DFT results

At the DFT-PBEsol level, orthorhombic In2AlAs2Sb (Imm2, No. 44) ((010) biaxial strain, ε = -1.2%) shows a volume of 27.9 Å³ per atom. According to DFT-r2SCAN, rhombohedral Ta2NbN3 (R32, No. 155) ((10-10) biaxial strain, ε = +1.6%) has a volume of 11.1 Å³ per atom. According to PET-OMat-S+D3(BJ) (machine-learned potential), zincblende gallium antimonide (4 GPa) has a volume of 26.9 Å³ per atom. At the PET-OMat-S (machine-learned potential) level, monoclinic CoPtGeSi (Pm, No. 6) ((001) biaxial strain, ε = +1.5%) shows a volume of 14.6 Å³ per atom. According to rVV10, LaNi2Si2 (I4/mmm) has a volume of 16.7 Å³ per atom. At the MACE-MPA-0 (machine-learned potential) level, monoclinic SnSiGeO6 (P2, No. 3) shows a volume of 17.6 Å³ per atom. According to DFT (LDA), cubic perovskite potassium tantalate has a volume of 12.3 Å³ per atom. Measurements on KTaO3 (Pm-3m) find a volume of 12.69 Å³/atom (298 K, diffraction). According to DFT-PBEsol, orthorhombic AgInBi (Imm2, No. 44) (-2% uniaxial strain parallel to [010]) has a volume of 23.9 Å³ per atom. According to PBE+D2, hexagonal sodium antimonide (1.5 GPa) has a volume of 25.9 Å³ per atom. As measured, Na3Sb (P63/mmc) at ambient pressure has a volume of 29.48 Å³/atom (diffraction). According to DFT-PBEsol, trigonal CdHg2Se3 (P3m1, No. 156) has a volume of 28.8 Å³ per atom. According to DFT-r2SCAN, cubic ordered Sr0.5Ca0.5Ti0.5Zr0.5O3 (F-43m, No. 216) has a volume of 12.9 Å³ per atom. At the PET-MAD-S 1.6 (machine-learned potential) level, tetragonal ordered Hf0.25Zr0.5Ti0.25O2 (I-42m, No. 121) shows a volume of 11.0 Å³ per atom.